DFT results

cubic InN was studied in DFT (PBEsol), where its average volume per atom equals 15.4 Å3/atom. As measured, InN (P63mc) has a volume of 15.39 Å³/atom (diffraction).